DFT results

revPBE+D3(BJ) gives ordered Sn0.5Ge0.25Si0.25O2 in #115 (remark: doubtful: it includes the strain energy of another functional's geometry) an E_form of -1.49 eV atom⁻¹.
PET-MAD-S 1.6 (machine-learned potential) gives ordered In0.75Al0.25As in #38 an E_form of -0.42 eV atom⁻¹.
rigid-ion Morse (force field) predicts that ordered Ba0.5Sr0.5TiO3 in #225 (+3% isotropic strain within the (001) plane) has an average volume per atom of 12.8 Å3/atom.
PET-OMat-S (machine-learned potential) gives AuCu4Pd3 in #25 (-2% uniaxial deformation along [001]) a strain energy per atom of 2.707 meV atom⁻¹ and a uniaxial stress σ (positive in tension) of -3.293 GPa.
DFT (PBEsol) predicts that gray tin (Sn) (-0.5% isotropic strain within the (111) plane) has an electronic density of states near the Fermi level (within about 0.2 eV) of 0.046 states/eV per atom.
PBE0@PBE gives a 2D sheet of GeI2 a VBM depth below vacuum of 6.78 eV.
PET-OMat-S (machine-learned potential) gives GePbSi in #74 a compression modulus of 46 GPa.
PET-OMat-S (machine-learned potential) gives InN in F-43m an average volume per atom of 16.1 Å3/atom. When InN (P63mc) is measured, the volume is 15.39 Å³/atom (diffraction).
GFN1-xTB (tight binding) predicts that Si2Sn in #8 has a Voigt–Reuss–Hill shear modulus of 30.97 GPa and a VRH-averaged elastic modulus E of 81.64 GPa.
r2SCAN meta-GGA gives InLi2O4Y in #119 (remark: doubtful: the cell is unstable against strain in DFT) an elastic stiffness coefficient c11 of -32.76 GPa, an elastic stiffness coefficient c12 of 395.4 GPa, an elastic stiffness coefficient c13 of 76.40 GPa, an elastic stiffness coefficient c33 of 71.62 GPa and an elastic stiffness coefficient c44 of 66.40 GPa.
PBE+D3(BJ) predicts that ordered MoS0.25Se1.75 in #8 (-0.8% uniaxial deformation along [010]) has a longest S bond length in the first coordination shell of 2.405 angstrom and a ⟨ε_⊥⟩ of 0.147 %.
PET-OMat-S (machine-learned potential) predicts that CIn2S in #160 has an average volume per atom of 21.5 Å3/atom.
DFT-LDA gives ferroelectric LiNbO3 in R3c (-1.5% biaxial strain in the (0001) plane) a lattice parameter a of 4.996 angstrom, a lattice parameter c of 13.82 angstrom, a density of 4.929 g/cc, an average nearest-neighbor distance ⟨d_NN⟩ of 1.897 angstrom, a minimum distance from Li to its nearest neighbors of 1.970 angstrom and a longest Li bond length in the first coordination shell of 2.193 angstrom. In experiments on unstrained LiNbO3 (rhombohedral ferroelectric, R3c), a = 5.153, c = 13.871 Å (hexagonal setting, powder X-ray diffraction). In experiments on unstrained LiNbO3 (trigonal 3m, R3c), the density is 4.64 g/cm³ (single crystal).
DFT-LDA predicts that MnPS3 in #12 (under uniaxial strain of +1.5% in the [010] direction, other dimensions fixed) has a maximum atom-resolved spin moment of 4.536 μ_B. Experiment gives unstrained MnPS3 (monoclinic layered, antiferromagnetic, C2/m) an ordered moment of 4.43 μB (for Mn, neutron powder diffraction).
DFT (PBE) gives a sheet of LiBr a VBM depth below vacuum of 7.31 eV.
PBE+D3(BJ) gives C5PbSi4 in #82 a m_h* (harmonic average over directions) of 0.493 m_e.
HSE06 hybrid DFT gives InGaAl2N4 in P-42m a calculated min. direct gap of 2.961 eV.
DFT (PBEsol) predicts that tetragonal Ge2Mo (-1% isotropic strain within the (001) plane) has a lattice parameter a of 3.266 angstrom, a lattice parameter c of 8.234 angstrom, a density of 9.124 g/cc, an average nearest-neighbor distance ⟨d_NN⟩ of 2.667 angstrom, a minimum distance from Mo to its nearest neighbors of 2.667 angstrom and a longest Mo bond length in the first coordination shell of 2.782 angstrom. Measurements on unstrained Ge2Mo (β, I4/mmm) find a = 3.313, c = 8.195 Å (X-ray diffraction). Measurements on unstrained Ge2Mo (β, MoSi2 type, I4/mmm) find a density of 8.91 g/cm³ (X-ray).
DFT (PBE) gives AlAs3Ga2 in #44 (+0.8% uniaxial deformation along [010]) (remark: doubtful) a static dielectric constant of 15.8.
PBE+D3(BJ) predicts that AlB5N5P in P3m1 (at 8 GPa) has a change in cell volume of -16.19 %.
PET-OMat-S (machine-learned potential) gives As2BiGa2In in #156 an average volume per atom of 28.7 Å3/atom.
r2SCAN meta-GGA gives ordered In0.75Ga0.25Te0.5S0.5 in #156 (-0.75% isotropic strain within the (0001) plane) an average electron effective mass of 0.15 m_e.
HSE06@PBE gives Al2LuO6Y in #123 a calculated min. direct gap of 5.518 eV.
DFT-LDA gives Sn5S8Se2 in P-3m1 (P-3m1 order with 20% unlike pairs) an average electron effective mass of 0.34 m_e.